Computed values

crystal  space group  case  functional  remark  result  measured
HfSeTe  -  sheet, +1.2% biaxial strain in its plane  PBE  -  mean distance to the nearest neighbour 2.759 Å; height between the outermost atoms 3.298 Å; shortest distance from Hf to its first shell of neighbours 2.685 Å; longest distance from Hf to its first shell of neighbours 2.909 Å  -
NaMnP  P4/nmm  -1.5% biaxial strain in the (100) plane  PBE  -  magnetic moment 0.43 μB per atom  -
Ti4H5  P-42m  -  LDA  -  volume 8.6 Å³ per atom  -
S1 Sb1 Sc1 Se1 Te1  -  isolated sheet, both in-plane lattice constants changed by +2%  LDA  doubtful  electron affinity 5.04 eV  -
SiO2  I41/amd  at 9 GPa  rigid-ion Morse (force field)  -  volume 8.7 Å³ per atom  SiO2 (P3221) at ambient pressure: volume = 12.56 Å³/atom (diffraction)
Ga1 In1 O6 Sc2  P-3m1, no. 164  -  B3LYP  -  calculated smallest direct gap 3.834 eV  -
Al1 N5 Nb4  C2/m, no. 12  -3% biaxial strain in (100), no Poisson relaxation  r2SCAN  -  calculated band gap 0.00 eV  -
ilmenite-type lithium tantalate  -  -  PBEsol  without LO-TO splitting  highest zone-center phonon 777 cm⁻¹  -
germanium selenide  -  isolated sheet, -1% in-plane uniaxial strain perpendicular to the shortest lattice vector  PBEsol  -  lattice constant a 3.958 Å; lattice constant b 4.010 Å; mean distance to the nearest neighbour 2.505 Å; height between the outermost atoms 2.660 Å; shortest distance from Se to its first shell of neighbours 2.505 Å; longest distance from Se to its first shell of neighbours 2.679 Å  -
Eu3Rh2Si2  Pbcm  -  PBE+U  -  largest spin moment on one atom 6.740 μB  -
Be1 Li1 P1  P4/nmm, no. 129  -  HSE06@PBE  -  calculated smallest direct gap 2.283 eV  -
In2 N1 P1  P3m1, no. 156  +1.6% (10-10) biaxial strain  revTPSS  -  density of states within about 0.2 eV of the Fermi level 0.119 states/eV per atom  -
aluminum tantalate  I-4m2, no. 119  -1% (001) biaxial strain  GW (G0W0 from PBE)  -  calculated smallest direct gap 4.119 eV  -
Br6 Cs3 Sc1  Fm-3m, no. 225  -  PET-OMAD-S (machine-learned potential)  -  volume 41.8 Å³ per atom  -
La2YScO6  P3m1  -  PBE  -  static dielectric constant 70.1  -
BeY3PS4  P-43m  -  HSE06  -  calculated smallest direct gap 2.501 eV  -